{"compound": "stannite-type Cu₂ZnSiTe₄", "system": "at 3 GPa", "method": "evGW0@r2SCAN", "calculated minimum direct band gap [eV]": 1.098, "measured": "Cu2ZnSiTe4 (tetragonal, I-42m) at ambient pressure: band gap 1.47 eV"}
{"compound": "TiTaS₃Se", "space_group": "P3m1", "system": "on the lattice of HfTaS3Se", "method": "r2SCAN+rVV10", "remark": "without LO-TO splitting", "highest optical phonon frequency at Γ [cm⁻¹]": 354}
{"compound": "Ti6InSn2", "space_group": "P-62m", "method": "r²SCAN", "ρ(300 K) [micro-ohm cm]": 69.8}
{"compound": "rhombohedral LaGaO₃", "space_group": "R3̄c", "system": "+3.6% biaxial strain in the (0001) plane", "method": "r²SCAN", "lowest optical-branch frequency at the BZ center (negative for an imaginary mode) [cm⁻¹]": 76.48, "average high-frequency dielectric constant": 4.731, "isotropically averaged refractive index n(λ → ∞)": 2.175, "extraordinary minus ordinary refractive index": -0.075}
{"compound": "In₆AlAs₆Sb", "space_group": "R3m", "method": "r²SCAN", "polycrystalline shear modulus in the Voigt-Reuss-Hill approximation [GPa]": 28.25, "Young's modulus E in the Hill approximation [GPa]": 72.66, "elastic tensor component C11 [GPa]": 98.96, "elastic tensor component C12 [GPa]": 38.25, "elastic tensor component C13 [GPa]": 31.41, "elastic tensor component C33 [GPa]": 109.4}
{"compound": "Zr₄SnGe", "space_group": "Imma", "method": "optPBE-vdW", "electronic DOS in a window of about ±0.4 eV centered on the Fermi energy [states/eV per atom]": 0.802, "ΔH_mix relative to Zr₂Ge (P4/nmm) and Zr₂Sn (P4/nmm) [meV per atom]": 25.51}
{"compound": "Ba₂FeTaO₆", "space_group": "Fm3̄m", "method": "GGA-PBEsol", "remark": "not the ground state", "cell volume per atom [Å3/atom]": 13.2}
{"compound": "ZrRhPdAu", "space_group": "Pmmm", "method": "vdW-DF-cx", "ΔHf [eV per atom]": -0.74}
{"compound": "anatase (TiO₂)", "system": "+1.6% uniaxial strain along [001]", "method": "PET-OMAD-S (machine-learned potential)", "lowest optical-branch frequency at the BZ center (negative for an imaginary mode) [cm⁻¹]": 131.5, "directionally averaged lattice thermal conductivity κL at 300 K [W/m·K]": 8.723, "lattice thermal conductivity κ⊥ (normal to c) at 300 K [W/m·K]": 10.43, "κph ∥ c at 300 K [W/m·K]": 5.307, "orientation-averaged phonon thermal conductivity at 300 K for isotopically pure material [W/m·K]": 8.747, "measured": "TiO2 (I41/amd): thermal conductivity 13.9 W/(m K) (film, 345 nm, in the basal plane, 295 K, beam-offset time-domain thermoreflectance), thermal conductivity 4.3 W/(m K) (film, 345 nm, along c, 295 K, time-domain thermoreflectance); TiO2 (anatase, I41/amd): thermal conductivity 5.7 W/(m K) (300 nm polycrystalline sputtered film, through-thickness, electrical conductivity below 3 S/m, pulsed light heating thermoreflectance)"}
{"compound": "Sn₄CdS₃Se₂", "space_group": "I4mm", "system": "on the lattice of Pb4CdS3Se2", "method": "HSE06", "calculated E_gap [eV]": 0.34}
{"compound": "SnMoS3Te", "space_group": "P3m1", "method": "LDA", "remark": "doubtful", "electronic DOS in a window of about ±0.2 eV centered on the Fermi energy [states/eV per atom]": 0.331}
{"compound": "MgLa3N", "space_group": "Pm-3m", "system": "on the lattice of MgY3N", "method": "TM", "electronic DOS in a window of about ±0.2 eV centered on the Fermi energy [states/eV per atom]": 0.762}
{"compound": "In2B2AsP3", "space_group": "P3m1", "method": "LDA", "electronic DOS in a window of about ±0.2 eV centered on the Fermi energy [states/eV per atom]": 0.337}
{"compound": "Mg3Zn3HfO8", "space_group": "C2/m", "method": "SevenNet-l3i5 (machine-learned potential)", "cell volume per atom [Å3/atom]": 11.0}
{"compound": "Ba₂SiSe₅", "space_group": "Cm", "method": "SevenNet-l3i5 (machine-learned potential)", "bulk modulus B0 [GPa]": 23}
{"compound": "CsRbThSnS₄", "space_group": "P2/m", "method": "r2SCAN+SOC", "calculated E_gap [eV]": 1.71}
{"compound": "D1a WNi₄", "system": "+1% uniaxial strain along [100]", "method": "GGA-PBEsol", "cell volume per atom [Å3/atom]": 11.3, "measured": "unstrained WNi4 (I4/m): volume 11.67 Å³/atom (diffraction)"}
{"compound": "Zn₃SnTe₄", "space_group": "I4̄2m", "method": "B1WC", "cell volume per atom [Å3/atom]": 31.5}
{"compound": "TeSe₂", "space_group": "C2/m", "system": "-3% biaxial strain in the (100) plane", "method": "HSE06+D3(BJ)", "calculated E_gap [eV]": 1.13}
{"compound": "K2Tl2Se3S", "space_group": "Fmm2", "method": "HSE06", "remark": "doubtful: it includes the strain energy of another functional's geometry", "ΔH_mix relative to KTlSe₂ (I4/mcm) and KTlS₂ (I4/mcm) [meV per atom]": 3.349}
{"compound": "V2ZnN", "space_group": "P63/mmc", "method": "WC", "calculated E_gap [eV]": 0.00}
{"compound": "Mn2F3I", "space_group": "Cm", "method": "rVV10", "remark": "not the ground state; without LO-TO splitting", "highest optical phonon frequency at Γ [cm⁻¹]": 457}
{"compound": "AgLiCdO₂", "space_group": "P3m1", "method": "r²SCAN", "electronic DOS in a window of about ±0.2 eV centered on the Fermi energy [states/eV per atom]": 0.373}
{"compound": "TaPt2Cu", "space_group": "Pmmm", "method": "OFR2", "electronic DOS in a window of about ±0.2 eV centered on the Fermi energy [states/eV per atom]": 0.454, "mean Fermi velocity ⟨vF⟩ [10⁵ m/s]": 6.045}
{"compound": "L12 Pt₃Ni", "space_group": "Pm3̄m", "method": "PET-OMat-S (machine-learned potential)", "cell volume per atom [Å3/atom]": 14.5}
{"compound": "Cs₂Rb₂BeP₂", "space_group": "R3̄m", "method": "GGA-PBEsol", "orientationally averaged effective hole mass (harmonic average) [mₑ]": 1.301, "polycrystalline shear modulus in the Voigt-Reuss-Hill approximation [GPa]": 6.55, "Young's modulus E in the Hill approximation [GPa]": 17.31, "elastic tensor component C11 [GPa]": 27.08, "elastic tensor component C12 [GPa]": 11.71, "elastic tensor component C13 [GPa]": 7.96}
{"compound": "Cr2ZnB", "space_group": "P63/mmc", "method": "HSE06", "elastic tensor component C33 [GPa]": 250.2, "elastic tensor component C44 [GPa]": 125.5, "isotropic Poisson ratio (VRH)": 0.243, "polycrystalline longitudinal sound velocity [km/s]": 6.907, "transverse sound velocity vt of the polycrystalline aggregate [km/s]": 4.025, "Debye temperature from elastic constants [K]": 594.4}
{"compound": "Sc₂Ag₃", "space_group": "I4/mmm", "system": "at 7.5 GPa", "method": "MS2", "electronic DOS in a window of about ±0.2 eV centered on the Fermi energy [states/eV per atom]": 0.583}
{"compound": "SrRuTeO₆", "space_group": "P312", "system": "-1.6% uniaxial strain along [0001]", "method": "mBJ", "net spin moment [μ_B/atom]": 0.22}
{"compound": "Co2SiGe3", "space_group": "Pn-3m", "method": "LDA", "cell volume per atom [Å3/atom]": 13.7}
{"compound": "Cu₂ZnGeTe₄", "space_group": "I4̄2m", "system": "+1.5% uniaxial strain along [100], other dimensions held", "method": "PET-MAD-S 1.6 (machine-learned potential)", "lowest optical-branch frequency at the BZ center (negative for an imaginary mode) [cm⁻¹]": 60.35}
{"compound": "ScY₂N₃", "space_group": "Immm", "method": "PET-OMat-S (machine-learned potential)", "bulk modulus B0 [GPa]": 163}